Computed values

Mn2GaS4 (Fd-3m); r²SCAN; cell volume per atom: 19.0 A^3/atom
Re2Se3S (P-1); r2SCAN+rVV10; cell volume per atom: 20.4 A^3/atom
BaCu2As2 (I4/mmm); HSEsol; net spin moment: 0.00 μB per atom
Cu2ZrF10 (P-6m2); r²SCAN; energy gain of noncollinear order over the lowest collinear state: 10.8 meV per magnetic atom; energy gain of noncollinear order at fixed geometry: 15.2 meV per magnetic atom; noncoplanar stabilization energy relative to the most stable coplanar or collinear spin configuration: 0.0 meV per magnetic atom; stabilization energy of the most stable spin configuration found, collinear or not, relative to the trial's own configuration: 10.8 meV per magnetic atom; angle between the nearest non-collinear spins: 120 °; net magnetic moment per magnetic atom with unconstrained spin directions: 0.00 μB
Sc2PtAl3 (P63/mmc); r²SCAN; maximum on-site magnetic moment: 0.31 μB; magnetization: 0.12 T; abs((N_↑ − N_↓)/(N_↑ + N_↓)) at E_F: 57 %; energy gain of the FM state over the most stable alternative spin configuration: 8 meV per magnetic atom
ScBeCH (P-6m2); r2SCAN+rVV10; cell volume per atom: 7.9 A^3/atom
BaTh2S4 (I-42d); r²SCAN; heat of formation: -2.13 eV per atom
LiUOsO6 (P312); r²SCAN; heat of formation: -2.26 eV per atom
lanthanum gallium oxide (Imma); r²SCAN; net spin moment: 0.00 μB per atom
U2CoOs (C2); r²SCAN; net spin moment: 0.00 μB per atom
KPbVO4 (Ama2); r²SCAN; volumetric mass density: 5.02 g/cm3; decomposition energy (negative if stable): 41 meV per atom; cohesive energy per atom: 5.00 eV per atom
AgHgSBr (P2/m); r2SCAN+rVV10; cell volume per atom: 25.5 A^3/atom; vs lab value: AgHgSBr (Pmma): volume 26.49 Å³/atom (diffraction)
ZnSi4P4Br2 (R-3m); r2SCAN+rVV10; modulus of rigidity (G): 25 GPa; Young's modulus: 61 GPa
RbSbO2 (C2/c); HSE; net spin moment: 0.00 μB per atom
CoFe8Ga3O16 (P1); r2SCAN+U; heat of formation: -1.75 eV per atom
ordered Ba0.5Ca0.5Cl2 (Pmc21); r2SCAN+rVV10; volumetric mass density: 3.40 g/cm3; decomposition energy (negative if stable): 33 meV per atom; cohesive energy per atom: 4.50 eV per atom
Mg2ZrBr6 (R3m); r2SCAN+rVV10; heat of formation: -1.62 eV per atom
Ba2SrSnN (R-3m); DFT-LDA; cell volume per atom: 29.5 A^3/atom
LiBe2FeO4 (I212121); r2SCAN+U; heat of formation: -2.36 eV per atom
SbSBrCl6 (P-1); r2SCAN+D4; volumetric mass density: 2.76 g/cm3; decomposition energy (negative if stable): 64 meV per atom
FeCrO2(OH)2 (Pm); r2SCAN+rVV10; volumetric mass density: 4.51 g/cm3; decomposition energy (negative if stable): 5 meV per atom; cohesive energy per atom: 4.82 eV per atom
rock-salt cobaltous oxide (Fm-3m), start: HSE06; G0W0 from HSE06; HSE06+G0W0 band gap: 3.72 eV; smallest same-spin direct gap from G0W0 on top of HSE06: 4.69 eV; spin splitting of the conduction band edge (HSE06+G0W0): 0.00 eV; energy separation between spin-up and spin-down valence band maxima from one-shot GW on HSE06: 0.00 eV
RbBr5 (I4/mmm); r2SCAN+rVV10; heat of formation: -0.64 eV per atom
Na4NiOF4 (R-3m); r2SCAN+U; net spin moment: 0.00 μB per atom
ErPdAl (P-62m); GGA-PBE; cell volume per atom: 19.7 A^3/atom
RbPrO2 (Cmcm); r²SCAN; cell volume per atom: 20.1 A^3/atom
EuPdZn (Pnma); r²SCAN; heat of formation: -0.65 eV per atom
Li2WTcO6 (R3); r²SCAN; volumetric mass density: 6.44 g/cm3; cohesive energy per atom: 5.60 eV per atom
CaP4O11 (P21/c); r2SCAN+rVV10; B_0: 32 GPa
LiVO2(SO4) (Pna21); r2SCAN+U; volumetric mass density: 2.89 g/cm3; decomposition energy (negative if stable): 54 meV per atom
BeCr3O6 (Pmn21); HSE; computed direct band gap: 2.03 eV; volumetric mass density: 4.68 g/cm3
LiCrPO4 (Fdd2); r2SCAN+U+rVV10; heat of formation: -2.39 eV per atom